DFT results

SnGeSi6 (space group P-42m), +2.4% biaxial strain in the (001) plane / PET-OMAD-S (machine-learned potential) (remark: without LO-TO splitting) / highest Γ-point phonon frequency 452 cm⁻¹
La4O4TeS (space group Cmmm), -0.8% biaxial strain in the (100) plane / PET-MAD-S 1.6 (machine-learned potential) / volume per atom 21 Å³/atom
Ga2AlN3 (space group I-4m2), +0.8% uniaxial strain along [110] / WC / volume per atom 11 Å³/atom
GaInPSb (space group Pmm2), +3% uniaxial strain along [100], other dimensions held / SCAN0 / computed band gap 1.3 eV
Al4GaSb3As2 (space group R3m) / HSE / me* 0.10 m_e
KCsBrI (space group R3m), +1% uniaxial strain along [0001] / r²SCAN / mean transverse strain ε_trans -0.386 %
CuYBaSe3 (space group Cmcm) / PET-MAD-S 1.6 (machine-learned potential) / softest optical mode frequency at q = 0 (negative if unstable) 51.79 cm⁻¹
In2Al3P4Sb (space group R3m), -1% biaxial strain in the (11-20) plane / LDA / computed lowest direct bandgap 0.645 eV
La3SbBiAs (space group C2/c), at 2 GPa / PET-MAD-S 1.6 (machine-learned potential) / volume per atom 32 Å³/atom
GaTi2Hf (space group P4/mmm) / r²SCAN (remark: doubtful) / ⟨vF⟩ 2.275 10⁵ m/s
Al2B6N5P3 (space group P3m1) / PET-OMAD-S (machine-learned potential) / softest optical mode frequency at q = 0 (negative if unstable) 93.71 cm⁻¹
InLiS (space group Cmcm) / r²SCAN / computed band gap 0.2 eV
BeMgCd2Te4 (space group P-42m), +0.8% biaxial strain in the (001) plane / GGA-PBEsol / εs 10
IrFe3 (space group Pm-3n) / r2SCAN+SOC / mean density of states in a window of roughly ±0.2 eV centred on EF 0.501 states/eV per atom / largest atomic spin magnetic moment 2.923 Bohr magnetons / largest orbital moment magnitude on any atom 0.087 Bohr magnetons
ZnAl2SeS3 (space group Cm) / LDA+U / energy of mixing ΔE_mix (reference states: ZnAl2Se4 and ZnAl2S4, both in space group P-42m) 5.257 meV per atom
Sc4As3S (space group Cmmm), -1% biaxial strain in the (001) plane / GGA-PBEsol / volume per atom 19 Å³/atom
LuDyO4 (space group Cm) / SevenNet-0 (machine-learned potential) (remark: doubtful: it relaxed to a cell whose proportions differ from the given one's by over 8%; without LO-TO splitting) / highest Γ-point phonon frequency 635 cm⁻¹
RuOsMg2O8 (space group P2) / PBEsol+DMFT / maximum long-time d-shell magnetic moment in the paramagnetic phase 1.467 Bohr magnetons / max. instantaneous d moment 2.087 Bohr magnetons
NiFe2Te3 (space group R-3c) / r²SCAN / mean density of states in a window of roughly ±0.4 eV centred on EF 0.776 states/eV per atom / Γ-point frequency of the computational cell's topmost phonon branch 231.0 cm⁻¹
AgIrZn2 (space group I-4m2) / HSE (remark: doubtful: it includes the strain energy of another functional's geometry) / formation energy per atom 0.0 eV atom⁻¹
Ti3NbPd2 (space group P4/mmm) / GGA-PBEsol / lattice constant a 3.204 Å / c-axis lattice parameter 9.194 Å / crystallographic density Dx 7.906 g/cm^3 / mean distance to the closest neighbouring atom 2.713 Å
Sn2Te (space group P63/mmc) / r2SCAN-L / mean density of states in a window of roughly ±0.2 eV centred on EF 0.484 states/eV per atom
CuAu-I-type PdMn / HSE / volume per atom 15 Å³/atom [experiment: volume 14.84 Å³/atom (diffraction)]
Ba4PI4Br (space group C2/m), +1.6% biaxial strain in the (100) plane, other dimensions held / revPBE0 / computed band gap 3.2 eV